First-principles data

compound  space group  theory  remark  volume per atom [Å^3/atom]  experiment
L12-ordered Pt₃Cr  -  vdW-DF3-opt2  -  14.7  volume = 14.52 Å³/atom (diffraction)
NiYSi₃  Cmmm  r2SCANh  -  16.1  NiYSi3 (Amm2): volume = 16.59 Å³/atom (diffraction)
V  Im-3m  AM05  -  12.9  volume = 13.86 Å³/atom (diffraction)
SmPO4  P21/c  r²SCAN  -  11.9  volume = 11.85 Å³/atom (diffraction)
AuAgTe₄  P2/c  RPBE  -  32.1  volume = 27.81 Å³/atom (diffraction)
Ba2YbTaO6  Fm-3m  r2SCAN+rVV10  -  14.7  volume = 14.77 Å³/atom (diffraction)
K₂MgC₂O₆  R3̄m  RPBE  -  13.7  -
In₂EuAs₂  P6₃/mmc  r2SCANh  -  27.8  volume = 27.42 Å³/atom (90 K, diffraction)
γ-InSe  R3m  PBE+D3  -  29.3  -
chalcopyrite InAgTe₂  -  optB88-vdW  -  34.7  volume = 33.02 Å³/atom (diffraction)
ilmenite TiFeO₃  -  vdW-DF3-opt2  -  10.2  volume = 10.53 Å³/atom (diffraction)
lithiophilite (MnLiPO₄)  -  HSE06+D3  D3 may have made this false  10.5  volume = 10.81 Å³/atom (diffraction)
beta-Ti3Au  Pm-3n  r2SCAN+D3  -  16.1  volume = 16.54 Å³/atom (diffraction)
zircon-type TmPO₄  -  LAK  -  11.6  volume = 11.62 Å³/atom (diffraction)
TbB₄  P4/mbm  GGA-PBEsol  -  10.0  volume = 10.25 Å³/atom (diffraction)
spinel CdCr2O4  Fd-3m  SCAN  -  11.3  volume = 11.34 Å³/atom (diffraction)
L12 Rh₃Zr  -  GGA-PBEsol  -  14.9  volume = 15.14 Å³/atom (diffraction)
Na₂O  Fm3̄m  HSE06+D3  -  12.9  volume = 14.25 Å³/atom (diffraction)
TbPO₄  I4₁/amd  PBE+D3  -  12.2  volume = 12.19 Å³/atom (diffraction)
Ru2VGe  Fm-3m  revTPSS  -  13.2  -
kalininite (Cr₂ZnS₄)  -  PBE+D3  D3 may have made this false  17.7  volume = 17.78 Å³/atom (diffraction)
CoS₂  Pa3̄  HSE  -  14.8  volume = 14.16 Å³/atom (295 K, diffraction)
rock-salt RbI  -  GGA-PBE  -  52.5  volume = 49.21 Å³/atom (diffraction)
zircon (ZrSiO₄)  -  HSE06+D3  -  10.7  volume = 10.95 Å³/atom (diffraction)
CdTe  -  PBE0  -  35.4  volume = 34.01 Å³/atom (diffraction)
LiH₃Se₂O₆  Pc  LAK  -  11.0  volume = 10.82 Å³/atom (diffraction)
C15 Fe₂Y  -  vdW-DF2  -  17.0  -
KY(TeO3)2  Pnma  SCAN  -  17.4  volume = 17.39 Å³/atom (298 K, diffraction)
BeAl6O10  P21/c  MS2  -  8.6  -
tetragonal KHF₂  -  vdW-DF-cx  -  13.8  volume = 13.68 Å³/atom (diffraction)
AlNb₂C MAX phase  -  PBE+D3  -  14.2  -
Fe2B2O5  P-1  GGA-PBEsol  -  9.4  -